Simulation summary

GGA-PBEsol predicts that Pt2GeSi [Pmc21] ((001)-plane biaxial strain: +1%) has a near-Fermi-level density of states (DOS, window half-width ≈ 0.2 eV) of 0.238 states/eV per atom, an energy difference ΔE with respect to the unstrained lattice of 2.391 meV atom⁻¹ and a half-trace of the in-plane stress tensor (compression negative) of 2.565 GPa. HSE06@PBE gives Cs2Pb2Cl3Br3 [P4mm] (at 0.5 GPa) a computed min. direct gap of 2.634 eV. Experimentally, CsPbBr1.5Cl1.5 (alloy, Pnma) at ambient pressure has a band gap of 2.6 eV (diffuse reflectance). PET-MAD-S 1.6 (machine-learned potential) gives In3AlSbAs3 [P3m1] a volume per atom of 28.5 Å³ per atom. rev-vdW-DF2 gives PbHgSe2 [R3m] a volume per atom of 30.6 Å³ per atom. SCAN gives Au4C2Ge [R3m] (remark: doubtful: it includes the strain energy of another functional's geometry) a heat of formation of 1.14 eV atom⁻¹. HSE06@PBE predicts that a 2D sheet of BiSbTe3 (both in-plane lattice constants changed by -3%) has a computed VBM–CBM gap of 1.26 eV. GGA-PBEsol predicts that VRuSi [F-43m] has a lattice parameter along the a axis of 5.659 Å, a theoretical density of 6.600 g/cm^3 and an avg. NN distance rNN of 2.450 Å. GGA-PBE gives Ga2Al2SbAs3 [R3m] a Voigt–Reuss–Hill shear modulus of 35.96 GPa, an isotropic Young's modulus in the Voigt–Reuss–Hill (VRH) scheme of 89.56 GPa, an elastic constant C11 of 112.1 GPa, an elastic constant C12 of 35.95 GPa, an elastic constant C13 of 27.59 GPa and an elastic constant C33 of 121.0 GPa. MS2 gives Al3As2Sb [I-4m2] a computed min. direct gap of 1.685 eV. PW91 predicts that potassium hexachlorostannate (K2SnCl6) [Fm-3m] (-1.2% [110] uniaxial strain) has a computed min. direct gap of 2.420 eV. GGA-PBE predicts that RuNiSi4 [R-3m] (P = 5 GPa) has a volume per atom of 13.9 Å³ per atom. revTPSS predicts that Ni3GeSi2 [Pmm2] has a near-Fermi-level density of states (DOS, window half-width ≈ 0.4 eV) of 0.302 states/eV per atom.